{"formula": "Pb3ZrTiRuO9", "sg": "No. 38", "case": "(100) biaxial strain, ε = -1.2%", "xc": "hybrid DFT (HSE06)", "volume per atom [Å³ per atom]": 12.9}
{"formula": "FeSi2", "sg": "Fm-3m", "xc": "OFR2", "volume per atom [Å³ per atom]": 12.7, "measured": "FeSi2 (P4/mmm): volume 12.88 Å³/atom (diffraction)"}
{"formula": "V2GaC", "sg": "P63/mmc", "xc": "DFT (r2SCAN)", "volume per atom [Å³ per atom]": 11.8}
{"formula": "Y2NiCu", "sg": "No. 11", "xc": "DFT (r2SCAN)", "volume per atom [Å³ per atom]": 20.7}
{"formula": "Co4Al2Si3Ge", "sg": "No. 8", "case": "at 10 GPa", "xc": "DFT (r2SCAN)", "volume per atom [Å³ per atom]": 11.7}
{"formula": "NiGaSn2O6", "sg": "No. 146", "xc": "DFT (r2SCAN)", "volume per atom [Å³ per atom]": 11.4}
{"formula": "MoIr2Co", "sg": "No. 63", "xc": "PET-OMAD-S (machine-learned potential)", "volume per atom [Å³ per atom]": 13.2}
{"formula": "CoCu5Pd3", "sg": "No. 44", "xc": "DFT (PBEsol)", "volume per atom [Å³ per atom]": 12.5}
{"formula": "Gd4BiSbC4", "sg": "No. 123", "xc": "DFT (PBEsol)", "volume per atom [Å³ per atom]": 19.8}
{"formula": "Mg2TiAu2Ga2", "sg": "R-3m", "xc": "DFT (r2SCAN)", "volume per atom [Å³ per atom]": 17.9}
{"formula": "Zr2Ti2Ru3N7", "sg": "R3m", "case": "-1% biaxial strain in the (0001) plane", "xc": "DFT (PBEsol)", "volume per atom [Å³ per atom]": 10.0}
{"formula": "Ba2PtFeZn6", "sg": "Fm-3m", "xc": "PET-MAD-S 1.6 (machine-learned potential)", "volume per atom [Å³ per atom]": 21.9}
{"formula": "In2TeS4", "sg": "C2/m", "xc": "r2SCAN+D3(BJ)", "volume per atom [Å³ per atom]": 25.9}
{"formula": "Ti5Ir", "sg": "No. 12", "xc": "DFT (PBEsol)", "volume per atom [Å³ per atom]": 15.7}
{"formula": "CaAuBi", "sg": "P63/mmc", "case": "at 4 GPa", "xc": "WC", "volume per atom [Å³ per atom]": 24.4, "measured": "CaAuBi (F-43m) at ambient pressure: volume 26.80 Å³/atom (diffraction)"}
{"formula": "MnIrZn4", "sg": "No. 12", "case": "under uniaxial strain of +1.5% in the [100] direction", "xc": "DFT (PBEsol)", "volume per atom [Å³ per atom]": 13.4}
{"formula": "LaCrC2", "sg": "No. 38", "case": "at 4 GPa", "xc": "DFT (PBEsol)", "volume per atom [Å³ per atom]": 13.8}
{"formula": "TaW8", "sg": "No. 139", "xc": "GFN1-xTB (tight binding)", "volume per atom [Å³ per atom]": 16.6}
{"formula": "stannite Cu2CdSnS4", "sg": "I-42m", "xc": "MACE-MPA-0+D3(BJ) (machine-learned potential)", "volume per atom [Å³ per atom]": 20.8}
{"formula": "Y6WO12", "sg": "No. 148", "case": "under uniaxial strain of -1% in the [0001] direction", "xc": "MACE-MPA-0 (machine-learned potential)", "volume per atom [Å³ per atom]": 13.9, "measured": "unstrained Y6WO12 (R-3): volume 13.45 Å³/atom (diffraction)"}
{"formula": "Ti2NbNi3Cu3Al3", "sg": "No. 44", "case": "at 20 GPa", "xc": "PET-MAD-S 1.6 (machine-learned potential)", "volume per atom [Å³ per atom]": 11.8}
{"formula": "Al7Sb5As2", "sg": "No. 160", "case": "at 1.5 GPa", "xc": "DFT (r2SCAN)", "volume per atom [Å³ per atom]": 26.9}
{"formula": "Mg2HgZnS4", "sg": "No. 160", "case": "R3m ordering, 40% unlike pairs", "xc": "PET-OMat-S (machine-learned potential)", "volume per atom [Å³ per atom]": 23.3}
{"formula": "ordered InTe0.5Se0.5", "sg": "No. 187", "xc": "BLYP+D3(BJ)", "volume per atom [Å³ per atom]": 32.3}
{"formula": "LaMnSb2", "sg": "No. 129", "xc": "PET-OMat-S (machine-learned potential)", "volume per atom [Å³ per atom]": 26.1}
{"formula": "K2PdF6 (potassium hexafluoropalladate(IV))", "sg": "No. 225", "xc": "SCAN+rVV10", "volume per atom [Å³ per atom]": 14.6, "measured": "K2PdF6 (P-3m1): volume 14.68 Å³/atom (diffraction)"}
{"formula": "HfW3C2N2", "sg": "No. 166", "xc": "PET-OMat-S (machine-learned potential)", "volume per atom [Å³ per atom]": 10.9}
{"formula": "Cr3WTi2C6", "sg": "No. 12", "xc": "PET-OMat-S (machine-learned potential)", "volume per atom [Å³ per atom]": 9.5}
{"formula": "C8H6N2O2Te4", "sg": "P-1", "case": "+1% biaxial strain in the (010) plane", "xc": "rVV10", "volume per atom [Å³ per atom]": 14.8}
{"formula": "Si (silicon)", "sg": "No. 12", "case": "(010) biaxial strain, ε = +1.2%", "xc": "DFT (PBEsol)", "volume per atom [Å³ per atom]": 21.2, "measured": "unstrained Si (Fd-3m): volume 20.02 Å³/atom (300 K, diffraction)"}
{"formula": "MnFe2Ni", "sg": "No. 123", "case": "(001) biaxial strain, ε = +0.8%", "xc": "DFT (PBEsol)", "remark": "doubtful", "volume per atom [Å³ per atom]": 10.6}
{"formula": "AgZnGaS3", "sg": "No. 8", "case": "(001) biaxial strain, ε = -1%", "xc": "DFT (r2SCAN)", "volume per atom [Å³ per atom]": 20.6}